Computed values

Within PET-OMat-S (machine-learned potential), Al7Ag (Fm-3m) is found to have a compression modulus of 74 GPa.

PdK2H2 (I4/mmm) was studied in PET-OMat-S (machine-learned potential), where its compression modulus equals 18 GPa.

Within HSE06 hybrid DFT, GaCuLu (P6_3/mmc) is found to have a compression modulus of 86 GPa.

Within DFT (PBEsol), In2Cu2B (Immm) is found to have a compression modulus of 99 GPa.

IrNbW2 (P4_2/mmc) was studied in SevenNet-l3i5 (machine-learned potential), where its compression modulus equals 282 GPa.

Within DFT (PBEsol), V3HfC2N2 (P3m1) is found to have a compression modulus of 288 GPa.

ordered Zn0.75Cd0.25S0.5Se0.5 (Cm) was studied in vdW-DF2, where its compression modulus equals 48 GPa.

Na2LaBiTe4 (P2/m) was studied in DFT (PBEsol), where its compression modulus equals 29 GPa.

CaAg4As2 (R-3m) was studied in DFT (PBEsol), where its compression modulus equals 74 GPa.

chalcopyrite MgSiAs2 (I-42d) was studied in DFT (PBEsol), where its compression modulus equals 63 GPa.

Sc3Pd2Cu (P4/mmm) was studied in HSE06 hybrid DFT, where its compression modulus equals 106 GPa.

Y3MgN (Pm-3m) was studied in WC, where its compression modulus equals 78 GPa.

Within MACE-MPA-0 (machine-learned potential), NaKS (P6_3/mmc) is found to have a compression modulus of 23 GPa.

Within BEEF-vdW, Cr3TiN4 (Pm-3m) (remark: not the ground state) is found to have a compression modulus of 233 GPa.

AgNi2Cr (P4/mmm) was studied in DFT (PBEsol), where its compression modulus equals 199 GPa.

Within DFT (PBEsol), CrMo3 (Immm) is found to have a compression modulus of 275 GPa.

Within r2SCAN meta-GGA, Al2BP3 (I-4m2) is found to have a compression modulus of 107 GPa.

Within DFT (PBEsol), FeNiCo (Imm2) is found to have a compression modulus of 220 GPa. Experimentally, FeNiCo (alloy, Fm-3m) has a bulk modulus of 177 GPa (from single-crystal sound velocities).

HfZr3Zn2 (P4mm) was studied in DFT (PBEsol), where its compression modulus equals 108 GPa.

Within HSE06 hybrid DFT, Zn4PdNi3As4 (P-43m) is found to have a compression modulus of 115 GPa.

TiMg2GeO6 (C2/m) was studied in SevenNet-l3i5 (machine-learned potential), where its compression modulus equals 155 GPa.

PbNiIrCd (F-43m) was studied in SevenNet-0 (machine-learned potential) (remark: doubtful: the cell is unstable against strain in DFT), where its compression modulus equals 128 GPa.

Sn4C3Ge (I-42m) was studied in DFT (PBEsol), where its compression modulus equals 103 GPa.

Within MACE-MPA-0 (machine-learned potential), ZrYC2 (P4/mmm) is found to have a compression modulus of 164 GPa.